Calculated properties

We ran DFT-PBEsol on gallium(III) antimonide (GaSb) (+1.5% [111] uniaxial strain) and found that its lowest optical phonon at the zone centre (negative if imaginary) is 215.2 cm⁻¹. We ran MACE-MPA-0 (machine-learned potential) on hcp elemental magnesium (external pressure of 2 GPa) and found that its lowest optical phonon at the zone centre (negative if imaginary) is 127.2 cm⁻¹. We ran DFT-PBEsol on a sheet of ReSSe and found that its density of states within about 0.2 eV of the Fermi level is 0.550 states/eV per atom and its mean in-plane Young's modulus of the sheet is 125.6 N/m. We ran DFT-PBE on trigonal Ag2LiCl2Br [#156] (+3% (0001) biaxial strain, out-of-plane dimension fixed) and found that its electron effective mass is 0.32 m_e. We ran DFT-PBEsol on orthorhombic hafnium(IV) silicate (HfSiO4) [#65] (external pressure of 3 GPa) and found that its volume is 9.9 Å³/atom. Experimentally, HfSiO4 (I41/amd) at ambient pressure has a volume of 10.73 Å³/atom (diffraction). When monoclinic InGa5N6 [#8] is calculated with DFT (LDA), the theoretical band gap is 1.16 eV. We ran DFT-PBE on B2NAs [R3m] (on the lattice of B2NP) and found that its density of states within about 0.2 eV of the Fermi level is 0.078 states/eV per atom. We ran PET-OMat-S+D3(BJ) (machine-learned potential) on trigonal CdHgS2 [#156] (same cell size and shape as CdHgSe2) and found that its elastic constant C44 is 15.13 GPa, its Poisson's ratio (Hill average) is 0.251, its longitudinal speed of sound in a polycrystal is 3.095 km/s, its transverse speed of sound in a polycrystal is 1.785 km/s and its elastic Debye temperature is 191.8 K. We ran DFT-PBE on rhombohedral CoPtNi2 [#160] and found that its density of states within about 0.2 eV of the Fermi level is 1.299 states/eV per atom, its mean Fermi velocity is 2.894 10⁵ m/s, its spin polarisation near the Fermi level is -72.91 %, its largest spin moment on one atom is 1.829 μB, its Drude plasma energy (mean over directions) is 6.150 eV and its Drude plasma energy (in the basal plane) is 6.636 eV. When chalcopyrite silver selenogallate [#122] is calculated with DFT-r2SCAN, the electron effective mass is 0.09 m_e. We ran DFT (LDA) on chalcopyrite cadmium silicon diarsenide (remark: without LO-TO splitting) and found that its highest zone-center phonon is 388 cm-1. When trigonal Sr3Nb2VO9 [#164] is calculated with DFT-r2SCAN, the magnetic moment is 0.20 μB/atom.